| Compound | Space group | System | experiment | Method | Remark | Result |
|---|---|---|---|---|---|---|
| Ca3Ag2Al7 | R-3m | - | a = 5.614, c = 26.788 Å (diffraction) | DFT (r2SCAN) | - | lattice constant a 5.601 Å; lattice constant c 26.73 Å |
| Hg2Zn3SeTe4 | R3m | (11-20) surface, 4.4 Å film | - | DFT (r2SCAN) | - | computed band gap 2.06 eV |
| epsilon-InSe | - | Cd incorporated on the Se sublattice (site 1 of 2), 1 in every 16 substituted | - | vdW-DF-C09 | doubtful: it includes the strain energy of another functional's geometry | substitution energy 2.40 eV |
| ordered Hf$_{0.5}$Ti$_{0.5}$Te$_{2}$ (110) surface | Imma, No. 74 | 5.5 Å thick | - | DFT (r2SCAN) | - | computed band gap 0.54 eV |
| SrScPt2Zn | I-4m2 | - | - | r2SCAN+SOC | - | density of states within about 0.2 eV of the Fermi level 0.492 states/eV per atom |
| VPt2Pd | P4/mmm | neutral Pd vacancy, 32-atom cell | - | DFT (r2SCAN) | - | density of states within about 0.4 eV of the Fermi level 0.865 states/eV per atom; spin polarisation near the Fermi level 58.34 %; net spin moment of the cell 10.15 μB; largest spin moment on one atom 1.843 μB |
| In$_{2}$Rh$_{3}$Mg | P$\bar{3}$m1, No. 164 | - | - | MVS | - | density of states within about 0.2 eV of the Fermi level 0.222 states/eV per atom |
| ZrFeSb | P63mc | (11-20) surface, 8.6 Å film | - | DFT (r2SCAN) | - | magnetic moment 0.60 μB/atom |